Computed values

MnNi₁₄Ga (Amm2); r²SCAN; total magnetic moment per atom 0.8 μ_B/atom
LiEu2 (I4/mmm); r²SCAN; Re(ε) at 633 nm -5.1; imaginary permittivity ε″ at 633 nm 14
FrSb(AsO4)2 (P-3); r²SCAN; mean atoms-in-molecules (AIM) charge on Fr 0.93 e; mean atoms-in-molecules (AIM) charge on Sb 3.20 e; mean atoms-in-molecules (AIM) charge on As 2.85 e; mean atoms-in-molecules (AIM) charge on O -1.23 e
As₂TeSe₂ (C2/m); r2SCAN+rVV10 shifted to the HSE06 gap; computed absorption onset energy minus bandgap 0.16 eV; energy at which direct absorption first reaches 10 per micrometre 1.63 eV; α at 589 nm (direct transitions only) 45 per μm; photovoltaic efficiency limit of a 0.5 μm film from direct optical transitions 26.7 %
MnRh2O4 (Fd-3m); HSE06; computed electronic band gap 2.7 eV
Sr3Zn4Ga2 (C2/m); r²SCAN; mean atomic volume 25 Å^3/atom
La₄RhAl₁₂ (Im-3m); r²SCAN; λ_dip (reflectance) 480 nm; R_min at the reflectivity dip 57 %
Sc11Ir4 (Fm-3m); r²SCAN; mean atomic volume 20 Å^3/atom; vs lab value: volume = 19.83 Å³/atom (diffraction)
BaLaAgTe₂S (Cmcm); r2SCAN+rVV10; electron effective mass along the a axis 0.39 m_0; electron effective mass along [010] 0.63 m_0; electron effective mass along c 0.87 m_0
La₂CuZn₃ (Pmm2); r²SCAN; principal component of the electric field gradient at the copper site 8.32 ×10²¹ V/m²; asymmetry parameter η of the Cu EFG tensor 0.06; magnitude of C_Q(Cu) 44.3 MHz; highest-frequency Cu NQR line 22.1 MHz
ScH₂Cl (R-3m); HSE06; computed smallest direct band-gap energy E_g,dir 0.92 eV; computed electronic band gap E_g with SOC included 0.75 eV
BaCu₂GaGe (P4/nmm); r²SCAN; elastic tensor component C11 122 GPa; elastic tensor component C12 30.1 GPa; elastic tensor component C13 51.3 GPa; elastic tensor component C33 69.9 GPa; elastic tensor component C44 39.8 GPa; elastic tensor component C66 19.1 GPa
NiZnGa (P4₂/mmc); r²SCAN; incompressibility 119 GPa
TlAg₂PdBr₈ (P2/m); r2SCAN+rVV10; ΔH_f -0.4 eV/atom
CaZnOSe (Pnma); HSE06; computed smallest direct band-gap energy E_g,dir 3.20 eV; computed electronic band gap E_g with SOC included 3.17 eV
Ba₂Ta₂O₇ (Cmcm); r2SCAN shifted to the HSE06 gap; energy at which direct absorption first reaches 1 per micrometre 4.99 eV; computed absorption onset energy minus bandgap 0.56 eV; energy at which direct absorption first reaches 10 per micrometre 5.29 eV; α at 589 nm (direct transitions only) 0.00 per μm; photovoltaic efficiency limit of a 0.5 μm film from direct optical transitions 0.0 %
ScFe₃Ge₂ (P6/mmm); r²SCAN; plasma energy 1.62 eV; RMS Fermi velocity 2.74 ×10⁵ m/s; ρλ 55.8 ×10⁻¹⁶ Ω m²; minimum plasma frequency 1.43 eV; ω_p,max 1.93 eV; product of bulk resistivity and mean free path (ρ_0λ) along the optimal axis 48.1 ×10⁻¹⁶ Ω m²
MnCo₂ (Cmcm); r²SCAN; site-resolved magnetic moment (Mn) 3.36 μ_B
ScPtZn (Cmcm); r²SCAN; λ_dip (reflectance) 460 nm; R_min at the reflectivity dip 36 %
HfAgZn2 (Cmcm); r²SCAN; imaginary part of the dielectric constant due to interband transitions at 3 eV 11; imaginary part of the dielectric constant due to interband transitions at 5 eV 10
LaC2BrO6 (C2/c); r²SCAN; mean atoms-in-molecules (AIM) charge on La 2.35 e; mean atoms-in-molecules (AIM) charge on C 2.39 e; mean atoms-in-molecules (AIM) charge on Br 0.37 e; mean atoms-in-molecules (AIM) charge on O -1.25 e
KCo₂RhCl₈ (R-3); r2SCAN+U+rVV10; effective DOS N_v (T = 300 K) 7.6e+20 cm⁻³; spacing between the uppermost valence band and the next one of like spin 0.02 eV; energy offset to the valence-band maximum of the other spin channel 0.01 eV
La₃Co₇Al₂ (R-3m); r²SCAN; ΔH_f -0.1 eV/atom
Y3Ni4Ga2 (C2/m); r²SCAN; density of electronic states at ε_F 0.59 per eV per atom